Ti2VAl2 [Amm2] / optB88-vdW / near-Fermi-level density of states (DOS, window half-width ≈ 0.2 eV): 0.911 states/eV per atom
BiSbIn2O6 [Pmn21], +1% uniaxial strain along [001] / r²SCAN / static dielectric constant: 29
Nb₂YGe₂ [I4/mmm, tetragonal] / r²SCAN / lowest optical phonon frequency at Γ (imaginary shown as negative): 137.1 cm-1 / e-ph resistivity at room temperature (I ∥ ab): 10.14 μΩ-cm / c-axis ρ_e-ph at room temperature: 39.10 μΩ-cm / electron-phonon coupling strength λ: 0.195 / electron mean free path (EMFP) at room temperature: 16.01 nm
RhMnTiGe [F4̄3m, cubic] / HISS / electron band mass: 4.00 m_e
HgAu₂SiS₂Se₂ [C2, monoclinic] / GGA-PBEsol / formation energy from the elements: -0.2 eV per atom
Sc₂SeTe [P6₃/mmc, hexagonal] / MACE-MPA-0 (machine-learned potential) / volume: 23 Å3/atom
Au₄Ge₄Bi₃Sb [P3m1, trigonal] / rev-vdW-DF2 / calculated band gap: 0.0 eV
PbSn₃Cs₄Sb₄ [P3m1, trigonal], under biaxial strain of -0.8% in the (101̄0) plane / r²SCAN / lowest optical phonon frequency at Γ (imaginary shown as negative): 32.15 cm-1
MgCa₂Sr₂Ba [I4̄m2, tetragonal] / GGA-PBEsol / volume: 44 Å3/atom
Sn2OBr2 [C2/m] / rVV10 / volume: 31 Å3/atom
Ni₅GeAs [P4/mmm, tetragonal] / SevenNet-l3i5 (machine-learned potential) / Hill-averaged shear modulus G_H: 52.23 GPa / Young's modulus (Voigt–Reuss–Hill average): 141.6 GPa / elastic tensor component C11: 232.5 GPa / elastic tensor component C12: 116.2 GPa / elastic tensor component C13: 147.0 GPa / elastic tensor component C33: 185.9 GPa
Rb2HgO2 [I4/mmm], -3% biaxial strain in the (110) plane / GGA-PBEsol / volume: 23 Å3/atom; vs measured: unstrained Rb2HgO2 (I4/mmm): volume = 24.39 Å³/atom (diffraction)
PdBaAs [P-6m2] / PET-OMAD-S (machine-learned potential) / B_0: 61 GPa
TaCu₃Se₂Te₂ [Cmm2, orthorhombic] / WC (remark: doubtful: it includes the strain energy of another functional's geometry) / formation energy from the elements: -0.4 eV per atom
In₂Al₂PAsSb₂ [Fmm2, orthorhombic], uniaxially strained by +2% along [100], zero transverse strain / GGA-PBEsol / calculated lowest direct bandgap: 0.309 eV
K2NaI2Br [Immm] / PET-OMat-S (machine-learned potential) / Hill-averaged shear modulus G_H: 6.14 GPa / Young's modulus (Voigt–Reuss–Hill average): 15.76 GPa / ω_max(Γ) of the simulation cell: 128.8 cm-1 / VRH Poisson's ratio: 0.283 / speed of sound (longitudinal, polycrystalline): 2.604 km/s / isotropic aggregate V_S: 1.431 km/s
Al₃AuMg₃Si₂ [P6̄2m, hexagonal] / GGA-PBEsol / B_0: 85 GPa
InZn₂Y₃ [P4/mmm, tetragonal] / HSE06 / B_0: 61 GPa
Ga₃PAs₂ [Cmc2₁, orthorhombic] / r2SCAN+SOC / volume: 22 Å3/atom
HfW [P4/nmm] / PET-OMat-S (machine-learned potential) / volume: 19 Å3/atom
HgCd₅S₄Te₂ [P1, triclinic] / Stillinger-Weber (force field) (remark: without LO-TO splitting) / ω_max(Γ): 365 cm-1
Pd₃Zn₂Sr [P6/mmm, hexagonal] / SevenNet-l3i5 (machine-learned potential) / volume: 19 Å3/atom
NiPtTe₄ [C2/m, monoclinic] / r2SCAN+D3(BJ) / mean Te-site bond distance (CN = 3): 2.641 Å
BaSr3Mg2SbAs3 [Cm] / HSE06 / speed of sound (longitudinal, polycrystalline): 4.093 km/s / isotropic aggregate V_S: 2.379 km/s / Θ_D (elastic): 249.4 K